Calculated properties

Task: estimate the PET-MAD-S 1.6 (machine-learned potential) result for BaCaS2 (R-3m) (+0.8% biaxial strain in the (0001) plane).
Answer: frequency of the lowest Γ-point optical mode (negative values denote imaginary frequencies) 107.2 cm^-1

Task: estimate the PBEsol+SOC result for As2GeSb (Cm).
Answer: theoretical E_gap 0.0 eV

Q: What does optB88-vdW give for LaBr2 (R3m) (+1.2% biaxial strain in the (0001) plane)?
A: The volume per atom is 34 Å³/atom.
Experiment gives unstrained LaBr2 (P63/mmc) a volume of 33.71 Å³/atom (diffraction).

Q: What does DFT-r2SCAN give for Ti5MoAu2 (P-4m2)?
A: The density ρ is 9.316 g/cm^3, the nearest-neighbor distance averaged over all atoms is 2.593 Å, the lattice constant a is 5.071 Å, the c-axis length is 5.054 Å and the average Mo-site bond length (14 nearest neighbors) is 2.940 Å.

Q: What does DFT (LDA) give for Ag4SSe3Sn2Te2 (P1)?
A: The volume per atom is 27 Å³/atom.

Task: estimate the DFT-PBEsol result for Ag4Ge2S2SeTe3 (P1).
Answer: density ρ 5.847 g/cm^3, nearest-neighbor distance averaged over all atoms 2.436 Å, lattice constant a 6.761 Å, lattice constant b 7.243 Å, c-axis length 7.322 Å and average Ge-site bond length (4 nearest neighbors) 2.436 Å

Q: What does DFT-HSE06 give for Bi2CsRbS4 (C2)?
A: The theoretical E_gap is 2.6 eV.

Task: estimate the rMS-RPBEl result for GeO4Ti (Cmmm) ([001] axis strained uniaxially by -0.75%).
Answer: volume per atom 10 Å³/atom